Computed values

1. NaCd4P3 (R-3m), (11-20) surface, 6.5 Å film: sX-LDA calculated E_g 0.24 eV; vs experiment: NaCd4P3 (R-3m): band gap = 1.0 eV (nanostructure, diffuse reflectance)
2. Li2RaGeSe4 (I-42m): MS0 effective mass of electrons 0.43 m₀
3. In2Ga2ZnCuO8 (Pm): PBEsol cell volume per atom 11.7 Å³/atom
4. Ge3Ni2RhSc3 (Amm2, no. 38): PBEsol formation energy from the elements -0.90 eV/atom
5. ordered MgBr0.5I1.5 (Pm, no. 6), ultrathin sheet, 1 layer: r²SCAN+rVV10 ionization potential (IP) 6.66 eV
6. Co3Fe2NiPd2 (P-1, no. 2): PBEsol (remark: doubtful: the cells may differ in a second way, such as a distortion that only some of them made, so their differences needn't come from the stated change) Fe2Co3Ni3–Fe2Co3Pd3 mixing energy (C2/m endmembers as reference) 19.99 meV/atom
7. Ag5F8In (C2/m, no. 12), neutral Ag self-interstitial, 28-atom cell, from the pure elements: HSE06 (remark: doubtful: it includes the strain energy of another functional's geometry) defect formation enthalpy ΔH_f 1.13 eV
8. Al2BaMg6 (P4/mmm, no. 123): LDA density of states within about 0.4 eV of the Fermi energy 0.425 states/eV per atom, G_Hill 25.98 GPa, Young's modulus (Voigt–Reuss–Hill average) 64.35 GPa, elastic constant C11 77.76 GPa, elastic constant C12 16.15 GPa, elastic constant C13 32.24 GPa
9. NiPd2Te4 (C2/m, no. 12): BLYP density of states within about 0.2 eV of the Fermi energy 0.542 states/eV per atom
10. GaInNa2Se4(100) surface (I-4, no. 82), 13.4 Å film: HSE06 ionization potential (IP) 6.10 eV
11. TiRh2Sn (I4/mmm), neutral Rh vacancy, 32-atom cell, from the pure elements: SOGGA11 (remark: doubtful: it includes the strain energy of another functional's geometry) defect formation enthalpy ΔH_f 1.08 eV
12. Al4GaIn3N8 (P3m1, no. 156), P substitutional on N (site 2 of 8), 1 in 32: PBEsol calculated energy gap between occupied and unoccupied states 0.133 eV
13. AgCaCu3Ni (Cm, no. 8): r2SCAN calculated E_g 0.00 eV
14. YMnPdSi2, (100) film, about 8 Å thick, with Fe for the outermost Mn: PBEsol (remark: doubtful) net spin moment 0.11 Bohr magnetons per atom
15. cadmium silicon phosphide chalcopyrite: HSE06 effective mass of electrons 0.33 m₀
16. InSb (P42/mnm), (001) surface, 11.6 Å film: r2SCAN ionization potential (IP) 4.74 eV; vs experiment: InSb (F-43m): ionisation energy = 4.8 eV (photoemission threshold)